DFT results

high-pressure clinoenstatite (MgSiO3) in C2/c, +1% biaxial strain in the (100) plane / mBEEF / onset of strong absorption (10 per μm): 7.532 eV / reflectance at 589 nm: 5.788 % / refractive index at 589 nm: 1.634 / extinction coefficient at 589 nm: 0.000 / refractive index at 193 nm: 1.841 / extinction coefficient at 193 nm: 0.027 [experimental value: unstrained MgSiO3 (clinoenstatite): refractive index = 1.66 (at 589 nm, single listed index)]
tetragonal BaBiFSe2 in P4/nmm, tetragonal / WC / onset of strong absorption (10 per μm): 0.874 eV / reflectance at 589 nm: 51.06 % / refractive index at 589 nm: 2.613 / extinction coefficient at 589 nm: 2.881 / refractive index at 193 nm: 1.852 / extinction coefficient at 193 nm: 1.375
Pb2MgSn3S6 in C2/m / PBEsol / onset of strong absorption (10 per μm): 1.364 eV / reflectance at 589 nm: 50.38 % / refractive index at 589 nm: 5.059 / extinction coefficient at 589 nm: 2.018 / refractive index at 193 nm: 1.232 / extinction coefficient at 193 nm: 1.735
rhombohedral FH6NSi in R3m, rhombohedral / r2SCAN+D3(BJ) / onset of strong absorption (10 per μm): 7.109 eV / reflectance at 589 nm: 4.846 % / refractive index at 589 nm: 1.565 / extinction coefficient at 589 nm: 0.000 / refractive index at 193 nm: 1.884 / extinction coefficient at 193 nm: 0.028
CdTiCl6 in R-3 / HSE06 / onset of strong absorption (10 per μm): 3.273 eV / reflectance at 589 nm: 15.21 % / refractive index at 589 nm: 2.279 / extinction coefficient at 589 nm: 0.000 / refractive index at 193 nm: 1.813 / extinction coefficient at 193 nm: 0.539
In2GaAlN4 in Amm2, +1% uniaxial strain along [100], other dimensions held / B3PW91 / onset of strong absorption (10 per μm): 3.193 eV / reflectance at 589 nm: 18.71 % / refractive index at 589 nm: 2.524 / extinction coefficient at 589 nm: 0.015 / refractive index at 193 nm: 2.630 / extinction coefficient at 193 nm: 0.767
tetragonal Al2GeS in I-42d, tetragonal, under 4 GPa pressure / B1WC / onset of strong absorption (10 per μm): 2.918 eV / reflectance at 589 nm: 28.50 % / refractive index at 589 nm: 3.291 / extinction coefficient at 589 nm: 0.002 / refractive index at 193 nm: 1.850 / extinction coefficient at 193 nm: 2.424
CH6N3O4Re in P-1 / r2SCAN+rVV10 / onset of strong absorption (10 per μm): 4.604 eV / reflectance at 589 nm: 10.08 % / refractive index at 589 nm: 1.930 / extinction coefficient at 589 nm: 0.000 / refractive index at 193 nm: 2.106 / extinction coefficient at 193 nm: 0.551
trirutile O6Ta2Zn, +0.5% (100) biaxial strain / r2SCAN / onset of strong absorption (10 per μm): 3.943 eV / reflectance at 589 nm: 16.58 % / refractive index at 589 nm: 2.374 / extinction coefficient at 589 nm: 0.000 / refractive index at 193 nm: 1.855 / extinction coefficient at 193 nm: 1.415
monoclinic BiO2PSr5 in Cm, monoclinic / PBEsol / onset of strong absorption (10 per μm): 1.832 eV / reflectance at 589 nm: 35.52 % / refractive index at 589 nm: 3.620 / extinction coefficient at 589 nm: 1.055 / refractive index at 193 nm: 1.366 / extinction coefficient at 193 nm: 1.405
HfSi3C4 in Amm2, Pm order / evGW0@r2SCAN / onset of strong absorption (10 per μm): 3.246 eV / reflectance at 589 nm: 26.88 % / refractive index at 589 nm: 3.153 / extinction coefficient at 589 nm: 0.001 / refractive index at 193 nm: 2.757 / extinction coefficient at 193 nm: 1.929
orthorhombic BiMoN3 in Ama2, orthorhombic / HSE06 / onset of strong absorption (10 per μm): 2.062 eV / reflectance at 589 nm: 39.89 % / refractive index at 589 nm: 4.324 / extinction coefficient at 589 nm: 0.656 / refractive index at 193 nm: 2.103 / extinction coefficient at 193 nm: 1.947
rhombohedral Al2S5SeZn3 in R3, rhombohedral, (0001)-plane biaxial strain: +3%, cell clamped out of plane / revPBE0 / onset of strong absorption (10 per μm): 4.920 eV / reflectance at 589 nm: 14.12 % / refractive index at 589 nm: 2.204 / extinction coefficient at 589 nm: 0.000 / refractive index at 193 nm: 3.268 / extinction coefficient at 193 nm: 0.973
tetragonal CdO4Zn3 in P-4m2, tetragonal, -2.25% (001) biaxial strain / PBE0 / onset of strong absorption (10 per μm): 2.672 eV / reflectance at 589 nm: 12.81 % / refractive index at 589 nm: 2.115 / extinction coefficient at 589 nm: 0.000 / refractive index at 193 nm: 1.846 / extinction coefficient at 193 nm: 0.392
monoclinic B2K4LiNaP4 in Cm, monoclinic / HSE06 / onset of strong absorption (10 per μm): 2.996 eV / reflectance at 589 nm: 17.64 % / refractive index at 589 nm: 2.448 / extinction coefficient at 589 nm: 0.000 / refractive index at 193 nm: 1.776 / extinction coefficient at 193 nm: 1.170
monoclinic C6H4N2O4 in P2_1/c, monoclinic / vdW-DF2 / onset of strong absorption (10 per μm): 2.425 eV / reflectance at 589 nm: 17.68 % / refractive index at 589 nm: 2.451 / extinction coefficient at 589 nm: 0.030 / refractive index at 193 nm: 0.875 / extinction coefficient at 193 nm: 0.360
perovskite O3ScY, [100] axis strained uniaxially by +1% / HSE06 / onset of strong absorption (10 per μm): 6.618 eV / reflectance at 589 nm: 11.23 % / refractive index at 589 nm: 2.008 / extinction coefficient at 589 nm: 0.000 / refractive index at 193 nm: 2.708 / extinction coefficient at 193 nm: 0.038
cubic spinel Ge3N4, -0.8% (110) biaxial strain / r2SCAN50 / onset of strong absorption (10 per μm): 7.473 eV / reflectance at 589 nm: 13.23 % / refractive index at 589 nm: 2.143 / extinction coefficient at 589 nm: 0.000 / refractive index at 193 nm: 2.463 / extinction coefficient at 193 nm: 0.002 [experimental value: unstrained Ge3N4 (Fd-3m): refractive index = 2.4 (Brillouin scattering combined with laser ultrasonics)]
cubic Ba4Bi3LiO12 in Im-3m, cubic, at the lattice parameters of LiBa4Ta3O12 / r2SCAN / onset of strong absorption (10 per μm): 3.176 eV / reflectance at 589 nm: 16.08 % / refractive index at 589 nm: 2.318 / extinction coefficient at 589 nm: 0.197 / refractive index at 193 nm: 2.339 / extinction coefficient at 193 nm: 0.615
orthorhombic O4Rb3Re in Imm2, orthorhombic, [001] axis strained uniaxially by +2.4% / PBEsol / onset of strong absorption (10 per μm): 2.732 eV / reflectance at 589 nm: 12.05 % / refractive index at 589 nm: 2.024 / extinction coefficient at 589 nm: 0.246 / refractive index at 193 nm: 1.445
InPbGaF6 in P312, on the lattice of InCdGaF6 / r2SCAN / onset of strong absorption (10 per μm): 3.476 eV / reflectance at 589 nm: 8.992 % / refractive index at 589 nm: 1.857 / extinction coefficient at 589 nm: 0.000 / refractive index at 193 nm: 1.329 / extinction coefficient at 193 nm: 0.619
orthorhombic Sb2Se3 in Pnma, orthorhombic / r2SCAN+rVV10 / onset of strong absorption (10 per μm): 1.456 eV / reflectance at 589 nm: 49.84 % / refractive index at 589 nm: 5.153 / extinction coefficient at 193 nm: 1.759 [experimental value: refractive index = 4.939 (at 800 nm, crystalline state, ellipsometry)]
MgB2GeO6 in R-3 / r2SCAN+rVV10 / onset of strong absorption (10 per μm): 6.632 eV / reflectance at 589 nm: 7.808 % / refractive index at 589 nm: 1.776 / extinction coefficient at 589 nm: 0.000 / refractive index at 193 nm: 2.097 / extinction coefficient at 193 nm: 0.100
monoclinic NaO8S2Sc in C2/m, monoclinic / r2SCAN / onset of strong absorption (10 per μm): 5.313 eV / reflectance at 589 nm: 6.335 % / refractive index at 589 nm: 1.673 / extinction coefficient at 589 nm: 0.000 / refractive index at 193 nm: 1.590 / extinction coefficient at 193 nm: 0.040 [experimental value: NaO8S2Sc (β): refractive index = 1.569 (single crystal, at 589 nm, greatest principal value)]